First-principles data

## B20 NiSi (P2$_{1}$3)
DFT (r2SCAN) results
volume: 11.1 Å³ per atom
experiment: NiSi (Pnma): volume = 12.09 Å³/atom (diffraction)

## SrSb2Te6Se4 (C2221)
HSEsol results
volume: 32.5 Å³ per atom

## ScGe (Pnma)
DFT (r2SCAN) results
bulk modulus: 98 GPa

## AgFeGe$_{2}$O$_{6}$ (C2/c)
r2SCAN+U results
largest atomic moment: 3.98 μB
magnetisation: 0.00 T
lead of parallel spins over the best other order: -26 meV per magnetic atom

## ordered MoGe$_{0.5}$Si$_{0.5}$ (P$\bar{6}$m2)
DFT (r2SCAN) results
density: 7.94 g/cm³
energy above competing phases: 157 meV/atom
cohesive energy: 5.09 eV/atom
states at Fermi level: 0.38 per eV per atom

## LiSrAs (P$\bar{6}$m2), temperature: 300, grain: 50
Boltzmann equation in PET-MAD, on a structure that the potential relaxed and DFT didn't results
mean lattice thermal conductivity at 300 K by the Boltzmann equation in a learned potential: 4.31 W/(m K)
lattice thermal conductivity in its best direction at 300 K by the Boltzmann equation in a learned potential: 4.70 W/(m K)
lattice thermal conductivity in its worst direction at 300 K by the Boltzmann equation in a learned potential: 4.12 W/(m K)
ratio of the best direction's lattice thermal conductivity to the worst's at 300 K by the Boltzmann equation in a learned potential: 1.14
mean lattice thermal conductivity with one isotope of each element at 300 K by the Boltzmann equation in a learned potential: 4.36 W/(m K)
mean width of the phonons, as a share of their frequency, at 300 K by the Boltzmann equation in a learned potential: 1.31 %

## Ca$_{3}$PdP$_{2}$ (Pnma)
DFT (r2SCAN) results
energy of formation: -1.20 eV per atom

## trirutile ZnSb$_{2}$O$_{6}$, carriers: electrons, level: amset-hse06, length: 40, thickness: 5, oxide: 1.5, gates: 1, supply: 1, off: -10
hybrid DFT (HSE06) results
subthreshold swing of the n-type transistor: 63 mV per decade
drain-induced barrier lowering of the n-type transistor: 18 mV/V
mobility of electrons along the channel: 264 cm²/(V s)
rate at which polar phonons scatter the channel's electrons: 27.3 per ps